Within DFT-LDA, Be substituting for Fe (site 1 of 4) in Fe13Ge3 (Pm-3m) (1 in 26) is found to have a density of states within about 0.4 eV of the Fermi level of 1.025 states/eV per atom, a spin polarisation near the Fermi level of -22.84 %, a net spin moment of the cell of 49.9 μB and a largest spin moment on one atom of 2.477 μB.
Rb substituting for Ba (5-fold site) in Ba5Al6 (P-6m2) (1 in 15) was studied in BEEF-vdW, where its density of states within about 0.4 eV of the Fermi level equals 0.655 states/eV per atom.
The point defect Pb_Ga (9-fold site) in SrPt6Ga4 (P-6m2) (1 in every 12 substituted) was studied in r2SCAN meta-GGA, where its density of states within about 0.4 eV of the Fermi level equals 0.362 states/eV per atom.
The point defect Nb_Zr in Sc4ZrRh5 (P4/mmm) (1 in every 4 substituted) was studied in vdW-DF3-opt1, where its density of states within about 0.4 eV of the Fermi level equals 0.624 states/eV per atom.
B1 CdSe was studied in mBEEF, where its density of states within about 0.4 eV of the Fermi level equals 0.288 states/eV per atom.
Within DFT-LDA, the point defect In_Al in gamma TiAl (1 in every 16 substituted) is found to have a density of states within about 0.4 eV of the Fermi level of 0.888 states/eV per atom.
Ba2AlTe4 (P21/m) was studied in AM05 (remark: doubtful: the k-points may have missed a band edge, or a crossing of bands), where its density of states within about 0.4 eV of the Fermi level equals 0.049 states/eV per atom.
Au7AgGa2Sb2 (I4/mmm) was studied in OFR2, where its density of states within about 0.4 eV of the Fermi level equals 0.400 states/eV per atom.
The point defect Ta_Nb in YNb2Pd9 (P4/mmm) (1 in every 8 substituted) was studied in r²SCAN+SOC, where its density of states within about 0.4 eV of the Fermi level equals 0.845 states/eV per atom.
Within BEEF-vdW, USbTe (P4/nmm) is found to have a density of states within about 0.4 eV of the Fermi level of 1.425 states/eV per atom, a spin polarisation near the Fermi level of 84.37 % and a largest spin moment on one atom of 2.602 μB. Experimentally, it has an ordered moment of 1.93 μB (tetragonal P4/nmm, single crystal, for U, magnetization).
Within r²SCAN+SOC, Pt5NiGe3 (Cm) is found to have a density of states within about 0.4 eV of the Fermi level of 0.278 states/eV per atom.
Within HSEsol, the neutral point defect V_Ge in SrRhIrGe2 (I-4m2) (25-atom host supercell) is found to have a density of states within about 0.4 eV of the Fermi level of 0.308 states/eV per atom.
Within r²SCAN+rVV10, the point defect Fe_Ir (site 2 of 3) in MoIr2Co (Amm2) (1 in every 16 substituted) is found to have a density of states within about 0.4 eV of the Fermi level of 0.620 states/eV per atom, a spin polarisation near the Fermi level of 3.11 %, a net spin moment of the cell of 11.1 μB and a largest spin moment on one atom of 2.309 μB.
In6Bi2SbSe3 (C2/m) was studied in DFT-LDA, where its density of states within about 0.4 eV of the Fermi level equals 0.341 states/eV per atom.
Au2Ag2SnBi (I4mm) was studied in HSE06 hybrid DFT, where its density of states within about 0.4 eV of the Fermi level equals 0.291 states/eV per atom.
Within HISS, Pd2AuAgSn4 (P2/m) is found to have a density of states within about 0.4 eV of the Fermi level of 0.285 states/eV per atom.